{"compound": "KSbSe2", "space_group": "#2", "method": "HSE06", "computed E_g [eV]": 2.09}
{"compound": "TcReTa2", "space_group": "#225", "method": "PBEsol", "ρ [g/cm3]": 16.96, "density of states at the Fermi energy [per eV per atom]": 0.26}
{"compound": "CoMg2H5", "space_group": "#107", "method": "r2SCAN", "atomic volume [Å³ per atom]": 8.0}
{"compound": "Eu2LiSbO6", "space_group": "#146", "method": "r2SCAN", "computed E_g [eV]": 0.33}
{"compound": "RbSrBi", "space_group": "Pnma", "method": "HSE06", "computed minimum vertical gap between the valence and conduction bands [eV]": 1.29}
{"compound": "AlIn2I7", "space_group": "#1", "method": "the learned potential PET-MAD", "MLIP energy of the lowest competing structure found relative to the crystal (both relaxed with the same MLIP) [meV per atom]": -23}
{"compound": "Na3As", "space_group": "#225", "method": "r2SCAN", "enthalpy of formation [eV per atom]": -0.51, "measured": "Na3As (P63/mmc): formation enthalpy -205 kJ/mol (single crystal, 298.15 K)"}
{"compound": "Cs2ThUSe6", "space_group": "Fm-3m", "method": "r²SCAN+rVV10", "atomic volume [Å³ per atom]": 33.8}
{"compound": "L21 AlTiFe2", "method": "r2SCAN", "atomic volume [Å³ per atom]": 12.4}
{"compound": "GdRhSi", "space_group": "P-6m2", "method": "PBE", "largest atomic magnetic moment [μB]": 6.96, "μ_0M_s [T]": 0.00, "abs(P(E_F)) [%]": 0.0, "energy by which FM order is favored over the best competing order [meV per magnetic atom]": -6}
{"compound": "full-Heusler Pd2MgSb", "method": "PBE", "ρ [g/cm3]": 8.48, "energy relative to competing phases [meV per atom]": -20, "cohesive energy [eV per atom]": 3.50, "density of states at the Fermi energy [per eV per atom]": 0.34}
{"compound": "BaCuCO3F2", "space_group": "#176", "method": "r²SCAN+rVV10", "largest atomic magnetic moment [μB]": 0.73, "μ_0M_s [T]": 0.12, "energy by which FM order is favored over the best competing order [meV per magnetic atom]": 0.0}
{"compound": "calcite-type GaBO3", "space_group": "#167", "method": "r2SCAN", "magnetic moment [μB/atom]": 0.00}
{"compound": "cubic Hf3N4", "space_group": "#220", "method": "PBE", "magnetic moment [μB/atom]": 0.00}
{"compound": "LuKSe2", "space_group": "#141", "system": "ISPIN = 1", "method": "r2SCAN", "shear modulus μ [GPa]": 21, "Young's modulus [GPa]": 54}
{"compound": "cotunnite (PbCl2)", "method": "G0W0 with spin-orbit coupling", "computed E_g [eV]": 4.96, "measured": "band gap 4.86 eV (probably a direct gap, at an unstated temperature, from optical spectra, on microcrystals embedded in NaCl)"}
{"compound": "ZrBeN2", "space_group": "#62", "method": "HSE06", "computed minimum vertical gap between the valence and conduction bands [eV]": 3.04}
{"compound": "La4MgZnSi4", "space_group": "P4/m", "method": "r²SCAN+rVV10", "computed E_g [eV]": 0.00}
{"compound": "perovskite ScYO3", "method": "diffusion Monte Carlo on cohesion (with LDA's fixed nodes)", "DMC cohesive energy [eV per atom]": 7.12}
{"compound": "Rb2MoTeF5", "space_group": "P1", "method": "r²SCAN+U", "enthalpy of formation [eV per atom]": -2.56}
{"compound": "TiBe2O4", "space_group": "#148", "method": "HSE06", "atomic volume [Å³ per atom]": 9.8}
{"compound": "NaLi2NbO4", "space_group": "P21/m", "method": "r2SCAN", "shear modulus μ [GPa]": 23, "Young's modulus [GPa]": 60}
{"compound": "TiCl3", "space_group": "#2", "method": "r²SCAN+U+rVV10", "computed minimum vertical gap between the valence and conduction bands [eV]": 1.78}
{"compound": "AlNaSi2O6", "space_group": "#81", "method": "r2SCAN", "computed minimum vertical gap between the valence and conduction bands [eV]": 5.56}